DFT results

Formula; Space group; Case; Functional; Mean atomic volume [Å^3/atom]; expt.
In4GeSb2Te; I-42m; -; MS1; 34.0; -
AuCu4InSn2; Pmm2; -; r2SCAN; 18.1; -
CuC4N2H4Cl2; C2/m; at 1.5 GPa; HSE06+D3(BJ); 10.7; CuC4N2H4Cl2 (C2/m) at ambient pressure: volume = 11.66 Å³/atom (293 K, diffraction)
TaNbCo2Si2; P-4m2; +0.75% biaxial strain in the (001) plane; r2SCAN; 14.7; -
normal spinel MgAl2O4; -; uniaxially strained by +1% along [110]; MACE-MPA-0 (machine-learned potential); 9.7; unstrained MgAl2O4 (Fd-3m): volume = 9.42 Å³/atom (diffraction)
CaNiSn; P4/nmm; -; r2SCAN; 22.4; -
Hf2TaNbC4; P2/m; -; HSE06; 11.7; -
Na3SbTe3; R3m; -; LDA; 30.3; -
CsLiS; P63/mmc; -; LDA; 25.6; -
AgZnSn; F-43m; -; r2SCAN; 21.3; -
RbNaAl2Si2; P4mm; -; PET-OMat-S (machine-learned potential); 25.9; -
BaAu2GaGe; F222; -; rev-vdW-DF2; 23.6; -
TaRhPtZn; I-4m2; -; PET-OMat-S (machine-learned potential); 15.2; -
Y3AlN; Pm-3m; -; LDA; 20.6; -
GaAlSb2; I-42d; -; LDA; 28.0; -
Zr3TaN4; Pmm2; -; PET-OMat-S (machine-learned potential); 11.7; -